DFT-r2SCAN run on MgMnSn4 in Fmmm, point defect Cu_Mn, 1/4 substitution finished: near-Fermi-level density of states (DOS, window half-width ≈ 0.4 eV) = 0.450 states/eV per atom, spin polarization P close to the Fermi level = -1.67 %, total magnetic moment per cell = 2.555 μB, maximum site-projected spin moment = 3.747 μB
DFT-r2SCAN run on HfZr3N2 in Amm2, (010) surface, 11.4 Å film finished: near-Fermi-level density of states (DOS, window half-width ≈ 0.2 eV) = 0.604 states/eV per atom
DFT-HSE06 run on Y2Cu2O5 in C2/m (remark: doubtful: it includes the strain energy of another functional's geometry) finished: enthalpy of formation = -2.2 eV/atom [expt.: Y2Cu2O5 (Pna21): formation enthalpy = -2210 kJ/mol (powder, 298.15 K)]
DFT-HSE06 run on Co4InS8 in F-43m, (001) surface, 9.6 Å film finished: theoretical band-gap energy = 0.0 eV
HSE06+D3 run on PtOF2 in Pca21, sheet, 1 layer finished: electron affinity (EA) = 8.1 eV
HSE06@PBE run on (100) BZrN2Cl surface in I-4m2, slab thickness = 5.9 Å finished: theoretical direct gap E_g,dir = 3.547 eV
DFT-r2SCAN run on Rb2ThPbS4 in P2/m finished: enthalpy of formation = -1.7 eV/atom
LAK run on Nb2VN3 in R32 finished: near-Fermi-level density of states (DOS, window half-width ≈ 0.4 eV) = 0.140 states/eV per atom